Computed values

Compound & Space group & Functional & Enthalpy of formation [eV/atom] & measured \\
\hline
Ba8Sn4S15 & Pca21 & r²SCAN0 & -1.79 & - \\
SnVRh2 & I4/mmm & vdW-DF-cx & -0.42 & - \\
CoPt3 & Pm-3m & HSE06, corrected for spin-orbit coupling & -0.31 & - \\
columbite Nb2NiO6 & - & B3LYP & -2.65 & - \\
rock-salt YbAs & - & optB86b-vdW & -1.20 & formation enthalpy = -61.8 kcal/mol (NaCl structure) \\
In2Na2SiS6 & Cc & HSEsol & -0.97 & - \\
In(OH)3 & R-3 & revTPSS & -1.15 & In(OH)3 (Im-3): formation enthalpy = -895 kJ/mol (298 K) \\
ThOSe & P4/nmm & vdW-DF-cx & -3.03 & - \\
BeSO4 & I-4 & revPBE & -1.67 & formation enthalpy = -288.05 kcal/mol (α, 298 K) \\
apatite Ca5P3O12F & - & r²SCAN+D4 & -3.29 & formation enthalpy = -13744 kJ/mol for Ca10(PO4)6F2 (fluoroapatite, single crystal, 298 K) \\
MnSiO3 clinopyroxene & - & optB86b-vdW & -2.33 & MnSiO3 (rhodonite, P-1): formation enthalpy = -1321.6 kJ/mol (298.15 K) \\
ErCl3 & C2/m & RPBE & -2.30 & formation enthalpy = -998.7 kJ/mol, or -2.588 eV/atom (298 K) \\
Sm2Mn3Sb4S12 & C2/m & HSE06 & -1.01 & - \\
Ga2CoO4 & Imma & r²SCAN0 & -2.09 & - \\
α-SnO & - & HSE06 & -1.22 & formation enthalpy = -286 kJ/mol (tetragonal) \\
alpha-KHF2 & I4/mcm & MACE-MPA-0 (a learned potential that was trained on PBE), at its own relaxed structure and not DFT's & -2.28 & formation enthalpy = -221.72 kcal/mol (α, 298 K) \\
M'-TaYO4 & P2/c & r²SCAN+rVV10, corrected for spin-orbit coupling & -3.62 & formation enthalpy = -2067 kJ/mol (M' monoclinic, powder, 298 K, oxide melt solution calorimetry with literature oxide enthalpies) \\
CsCl-type AlIr & - & r²SCAN-L & -0.95 & formation enthalpy = -185 kJ/mol (give or take 0.018, by direct synthesis calorimetry) \\
β-K3AlF6 & I4/m & HSE06 & -3.29 & K3AlF6 (tetragonal, I41/a): formation enthalpy = -3326.3 kJ/mol (298 K) \\
pyrochlore Ti2Y2O7 & - & LDA & -3.72 & formation enthalpy = -3870 kJ/mol (powder, 298.15 K, oxide melt solution calorimetry) \\
rock-salt LaTe & Fm-3m & rVV10 & -1.54 & formation enthalpy = -279.2 kJ/mol (298 K, Knudsen effusion mass spectrometry) \\
Re2O7 & P212121 & r²SCAN, corrected for spin-orbit coupling & -1.62 & formation enthalpy = -1263 kJ/mol (298 K) \\
cubic Ag3PO4 & - & B3LYP & -1.24 & formation enthalpy = -1005 kJ/mol (298 K) \\
Heusler VRu2Si & - & rVV10 & -0.48 & - \\